Calculated properties

1. CdZnO2 (space group P3m1), +2.4% biaxial strain in the (0001) plane: PET-OMAD-S (machine-learned potential) (remark: without LO-TO splitting) highest-frequency Γ mode without LO–TO splitting 503 1/cm
2. Al3 As2 P1 (space group #156): PET-OMat-S (machine-learned potential) (remark: without LO-TO splitting) highest-frequency Γ mode without LO–TO splitting 419 1/cm
3. O3 Pb1 Sn1 (space group #99): PBEsol (remark: without LO-TO splitting) highest-frequency Γ mode without LO–TO splitting 646 1/cm
4. Mo1 Ru1 (space group #187), biaxially strained by -3.6% in the (0001) plane: PBEsol (remark: without LO-TO splitting) highest-frequency Γ mode without LO–TO splitting 168 1/cm
5. Ag3 Au1 Cu2 Sn2 (space group #6): PET-MAD-S 1.6 (machine-learned potential) (remark: without LO-TO splitting) highest-frequency Γ mode without LO–TO splitting 169 1/cm
6. Ge1 Te1, atomically thin sheet: MACE-MPA-0 (machine-learned potential) (remark: doubtful: it relaxed to a cell whose proportions differ from the given one's by over 8%; without LO-TO splitting) highest-frequency Γ mode without LO–TO splitting 179 1/cm
7. Al2 As3 Ga2 Sb1 (space group #6): PET-OMAD-S (machine-learned potential) (remark: without LO-TO splitting) highest-frequency Γ mode without LO–TO splitting 354 1/cm
8. Ga1 N1: PBEsol (remark: without LO-TO splitting) highest-frequency Γ mode without LO–TO splitting 676 1/cm; vs lab value: highest zone-centre phonon = 692 cm⁻¹ (300 K, inelastic x-ray scattering)
9. C2 Sb1 V1 (space group #160): PBE+D3(BJ) (remark: without LO-TO splitting) highest-frequency Γ mode without LO–TO splitting 708 1/cm
10. C1 N1 Ti1 W1 (space group #160): PET-MAD-S 1.6 (machine-learned potential) (remark: without LO-TO splitting) highest-frequency Γ mode without LO–TO splitting 663 1/cm
11. ordered Hf0.5Zr0.5 (space group #187), biaxially strained by -1% in the (0001) plane: LDA (remark: without LO-TO splitting) highest-frequency Γ mode without LO–TO splitting 149 1/cm
12. CuAu-ordered In0.5Ga0.5Sb (space group #115): PBEsol (remark: without LO-TO splitting) highest-frequency Γ mode without LO–TO splitting 200 1/cm
13. Mg2Co3Ni3C2 (space group P4mm): MACE-MPA-0 (machine-learned potential) (remark: without LO-TO splitting) highest-frequency Γ mode without LO–TO splitting 537 1/cm
14. Au2PbGeSe4 (space group I-4): PET-OMat-S (machine-learned potential) (remark: without LO-TO splitting) highest-frequency Γ mode without LO–TO splitting 223 1/cm
15. ordered Mg0.5Zn0.5O (space group #26), uniaxially strained by +3% along [100], zero transverse strain: PET-MAD-S 1.6 (machine-learned potential) (remark: without LO-TO splitting) highest-frequency Γ mode without LO–TO splitting 532 1/cm
16. Sr3V2O8 (space group R-3m), +2.4% uniaxial strain along [0001]: r²SCAN (remark: without LO-TO splitting) highest-frequency Γ mode without LO–TO splitting 882 1/cm
17. Nb1 O2 Se2 Y1 (space group #115): SevenNet-l3i5 (machine-learned potential) (remark: doubtful: it relaxed to a cell whose proportions differ from the given one's by over 8%; without LO-TO splitting) highest-frequency Γ mode without LO–TO splitting 334 1/cm
18. Cu1 Th2 (space group #140): r²SCAN (remark: without LO-TO splitting) highest-frequency Γ mode without LO–TO splitting 137 1/cm
19. In1 N3 Sc1 Y1 (space group #107), biaxially strained by +1% in the (100) plane: PBEsol (remark: without LO-TO splitting) highest-frequency Γ mode without LO–TO splitting 564 1/cm
20. O6 Pb2 Sc1 Ta1 (space group #12): PET-OMat-S (machine-learned potential) (remark: without LO-TO splitting) highest-frequency Γ mode without LO–TO splitting 780 1/cm; vs lab value: O6 Pb2 Sc1 Ta1 (Fm-3m): highest zone-centre phonon = 823 cm⁻¹ (single crystal, Raman scattering)
21. Sn3SeTe2 (space group P-3m1): PBE (remark: without LO-TO splitting) highest-frequency Γ mode without LO–TO splitting 136 1/cm
22. La1 Sb3 W1 (space group #57): SevenNet-l3i5 (machine-learned potential) (remark: without LO-TO splitting) highest-frequency Γ mode without LO–TO splitting 183 1/cm
23. I1 Mg1 Sc1 Se2 (space group #119): PET-MAD-S 1.6 (machine-learned potential) (remark: without LO-TO splitting) highest-frequency Γ mode without LO–TO splitting 288 1/cm
24. Ga2 In1 N2 Sb1 (space group #156): PET-MAD-S 1.6 (machine-learned potential) (remark: without LO-TO splitting) highest-frequency Γ mode without LO–TO splitting 644 1/cm